Computed values

Task: estimate the rev-vdW-DF2 result for cyclododecasulfur (S).
Answer: calculated energy band gap 1.85 eV
Measurements on S (Fddd) find a band gap of 2.5 eV.

Task: estimate the HSE06@PBE result for orthorhombic AlGaInN$_3$ in Cmc2$_1$ (ε$_{biax}$ = +0.5% in the (010) plane).
Answer: calculated energy band gap 2.56 eV

Task: estimate the HSE06@PBE result for orthorhombic HgCd$_2$S$_3$ in Imm2 (ε$_{biax}$ = -1.5% in the (001) plane).
Answer: calculated energy band gap 1.43 eV

Q: What does PBEsol give for hexagonal AuMnP in P-62m (at the lattice parameters of MnNiP)?
A: The calculated energy band gap is 0.00 eV.

Q: What does PBE give for monoclinic ordered Al$_{0.5}$InGa$_{0.5}$NAs in P2 (under uniaxial strain of -0.8% in the [010] direction)?
A: The calculated energy band gap is 0.00 eV.

Q: What does PBE give for SiWO5 in Pm (+1.5% biaxial strain in the (001) plane, other dimensions held)?
A: The calculated energy band gap is 2.53 eV.

Q: What does PBEsol give for tetragonal SnHgCu$_2$Se$_4$ in I-42m (at the lattice parameters of Cu$_2$HgSnS$_4$)?
A: The calculated energy band gap is 0.00 eV.
Experiment gives unstrained SnHgCu2Se4 (tetragonal, I-42m) a band gap of 0.17 eV.

Q: What does HSE06@PBE give for tetragonal ordered Mg$_{0.8}$Zn$_{0.2}$Se in I4/m?
A: The calculated energy band gap is 1.78 eV.

Q: What does HSE06@PBE give for trigonal Zn$_5$CdS$_6$ in P3m1 (ε$_{biax}$ = +1% in the (0001) plane)?
A: The calculated energy band gap is 2.53 eV.

Q: What does HSEsol give for tetragonal TaYO$_4$ in P-4m2?
A: The calculated energy band gap is 3.88 eV.
In the lab, TaYO4 (phase not stated) shows an optical gap of 5.2 eV (luminescence excitation spectrum).

Task: estimate the revPBE result for a sheet of GeSb2S4 (on the lattice of GeSb2Se4).
Answer: calculated energy band gap 0.00 eV

Q: What does PBEsol give for zinc-blende GaAs in F-43m?
A: The calculated energy band gap is 0.41 eV.
When GaAs (F-43m) is measured, the band gap is 1.42 eV (300 K, bulk).

Task: estimate the LAK result for trigonal PbGe$_3$ in P3m1 (at the lattice parameters of SnGe$_3$).
Answer: calculated energy band gap 0.00 eV

Task: estimate the PBEsol result for tetragonal Pd$_2$BaPAs in P4/mmm (ε$_{biax}$ = +1% in the (001) plane).
Answer: calculated energy band gap 0.00 eV

Q: What does LAK give for tetragonal In$_3$AsSb$_2$ in I-4m2 (ε$_{biax}$ = +0.75% in the (100) plane)?
A: The calculated energy band gap is 0.15 eV.

Q: What does r²SCAN give for HfZrN2 in P-6m2 (+0.75% biaxial strain in the (10-10) plane)?
A: The calculated energy band gap is 0.00 eV.

Task: estimate the PBEsol result for Heusler Ni2MnGe in Fm-3m (at 3 GPa).
Answer: calculated energy band gap 0.00 eV

Task: estimate the r²SCAN+D3(BJ) result for cinnabar-type HgSe in P3221 (+1% biaxial strain in the (0001) plane).
Answer: calculated energy band gap 0.81 eV
When unstrained HgSe (F-43m) is measured, the band gap is 0.0 eV (zero-gap material).

Task: estimate the HSE06@PBE result for Mg3ZnS4 in C2/m (+2.4% biaxial strain in the (010) plane, other dimensions held).
Answer: calculated energy band gap 2.53 eV

Q: What does HSE06@PBE give for orthorhombic Mg$_3$PAs in Pmm2?
A: The calculated energy band gap is 1.92 eV.

Task: estimate the PBE0 result for Na2S in P63/mmc.
Answer: calculated energy band gap 3.36 eV

Task: estimate the GW (G₀W₀@PBE) result for cubic BP.
Answer: calculated energy band gap 1.98 eV
In experiments on it, the band gap is 2.0 eV (300 K).

Task: estimate the PBE result for orthorhombic Mo$_2$Ta in Fmmm (ε$_{biax}$ = +1.5% in the (001) plane).
Answer: calculated energy band gap 0.00 eV

Q: What does PBE give for orthorhombic Sn$_2$ReMoS$_8$ in Pmm2 (under uniaxial strain of +1% in the [001] direction)?
A: The calculated energy band gap is 0.00 eV.